First-principles data

Within r2SCAN+rVV10, BaSrPb [Pnma] is found to have a density-of-states mass of the electrons of 0.27 mₑ, an electron mass in the lightest direction of 0.08 mₑ, an electron mass in the heaviest direction of 0.56 mₑ, an electrons' distance to the next band at their edge of 0.45 eV, a density-of-states mass of the holes of 0.50 mₑ and a hole mass in the lightest direction of 0.10 mₑ. Within DFT-r2SCAN, holmium orthotantalate [P2/c] is found to have a shear modulus of 79 GPa and a Young's modulus of 204 GPa. Within r2SCAN+rVV10, Hf2PdSe6 [C2/m] is found to have a density of 7.36 g/cm³, an energy above competing phases of 150 meV/atom, a cohesive energy of 4.77 eV/atom and a states at Fermi level of 0.43 per eV per atom. Within an optimally tuned hybrid (PBE-based, with a spin-orbit correction), I6NaRb2Sc [Fm-3m] is found to have a calculated excess of the least direct gap over the band gap, by the optimally tuned hybrid of 0.00 eV. Co4CsP3 [P4mm] was studied in DFT-PBEsol, where its net moment equals 0.00 μB per atom. Within r2SCAN+rVV10, from the Fermi surface, InPdZr [P-62m] is found to have a mean plasma frequency of 2.33 eV. CHf4N3 [I4/mmm] (wavelength: 800, thickness: 10) was studied in PBEsol, for the best-conducting or the mean polarisation, where its energy of the lowest plasmon for the best-conducting or the mean polarisation equals 2.75 eV. CaNaP [P-62m] was studied in DFT-r2SCAN, where its electronic permittivity by r2SCAN equals 6.92. Within isotropic Eliashberg theory in PBEsol, Sc2N [R-3m] is found to have a superconducting temperature by isotropic Eliashberg theory of 0.0 K. Within r2SCAN+rVV10, HgCdSiTe4 [Pc] is found to have a density of 6.26 g/cm³, an energy above competing phases of 0 meV/atom and a cohesive energy of 2.65 eV/atom. NiAs-type scandium monotelluride was studied in DFT-r2SCAN, where its width of the clear window above the lowest plasmon equals 0.00 eV, its width of the hyperbolic range of photon energy equals 0.00 eV, its chroma C* equals 7, its lightness L* equals 53, its redness a* equals 4 and its yellowness b* equals -6. CuSiB6 [Cmce] was studied in DFT-r2SCAN, where its net moment equals 0.00 μB per atom. NiPdSb2 [P-3m1] was studied in r2SCAN, for the best-conducting or the mean polarisation, where its energy of the lowest plasmon for the best-conducting or the mean polarisation equals 16.61 eV. Within DFT-r2SCAN, H6Mg2Ru [C2/m] is found to have a volume of 8.1 Å³ per atom. Within r2SCAN+rVV10, Cu2WSe4 [P-42m] is found to have an energy of formation of -0.36 eV per atom. Within DFT-PBEsol, Mo12P7Zr2 [P-6] is found to have a volume of 14.9 Å³ per atom. AsSeSn2 [R-3m] was studied in linear response in PBEsol, where its electron-phonon coupling λ equals 1.18. Cd(NO3)Cl [Pnma] was studied in r2SCAN+rVV10, where its net moment equals 0.00 μB per atom. Within DFT-r2SCAN, LiSb2Sn [R-3m] is found to have a calculated band gap of 0.00 eV. Within DFT-r2SCAN, BIrLa [P213] is found to have an energy of formation of -0.63 eV per atom. MgPdS2Cl2 [P-3m1] (temperature: 300) was studied in Boltzmann equation in r2SCAN+rVV10, where its mean lattice thermal conductivity at 300 K by the Boltzmann equation in r2SCAN equals 23.01 W/(m K), its lattice thermal conductivity in its worst direction at 300 K by the Boltzmann equation in r2SCAN equals 0.90 W/(m K), its ratio of the lattice thermal conductivity in r2SCAN with dispersion forces at 300 K in the best direction to that in the worst equals 38.0, its mean width of the phonons, as a share of their frequency, in r2SCAN with dispersion forces at 300 K equals 1.1 % and its share of the lattice thermal conductivity that is tunnelling between modes at 300 K by the Boltzmann equation in r2SCAN equals 0.0 %. Within DFT-r2SCAN, BBaGaO4 [P3] is found to have a largest coupling of a longitudinal thickness vibration of 43.6 %, a largest longitudinal piezoelectric strain coefficient of 50.8 pC/N, a largest longitudinal piezoelectric stress coefficient of 1.55 C/m², a largest transverse coefficient e31,f of a clamped film of 1.06 C/m², a largest longitudinal piezoelectric voltage coefficient of 334.7 mV m/N and a largest harvesting figure e31,f²/ε of 8.0 GPa. La2O4STi [Imm2] was studied in r2SCAN with independent particles and G0W0's gap, where absorption reaches 1 per μm (remark: by direct transitions alone, 0.12 eV above the indirect gap), where its photon energy at which absorption reaches 1 per μm equals 4.80 eV. CrB-type calcium monosilicide [Cmcm] was studied in r2SCAN+rVV10, where its energy of formation equals -0.62 eV per atom. Measurements on CaSi (Cmcm) find a formation enthalpy of -99.21 kJ/mol (powder, 298 K, Knudsen effusion mass spectrometry and microbalance). Within DFT-HSE06, rock-salt potassium bromide is found to have an energy of formation of -1.89 eV per atom. Experiment gives it a formation enthalpy of -393.9 kJ/mol (compiled standard enthalpy). Within rev-vdW-DF2, Bi2CaCl2 [R-3m] is found to have a net moment of 0.00 μB per atom. iodine(I) bromide [Cmcm] was studied in r2SCAN+rVV10, where its volume equals 36.5 Å³ per atom. DyRh3B2 [P6/mmm] was studied in isotropic Eliashberg theory in r2SCAN, where its superconducting temperature by isotropic Eliashberg theory equals 4.5 K. Within DFT-r2SCAN, AgCl2Li [Pmn21] is found to have a density of 3.32 g/cm³, an energy above competing phases of 25 meV/atom and a cohesive energy of 3.09 eV/atom. mercury gallium telluride [P-42c] was studied in DFT-r2SCAN, where its net moment equals 0.00 μB per atom. Within DFT-r2SCAN, CdMgPd2 [Fm-3m] is found to have a volume of 16.4 Å³ per atom. MoOBr2 [C2/m] was studied in DFT-r2SCAN, where its width of the clear window above the lowest plasmon equals 0.28 eV, its width of the hyperbolic range of photon energy equals 1.74 eV, its chroma C* equals 25, its lightness L* equals 56, its redness a* equals 20 and its yellowness b* equals -15.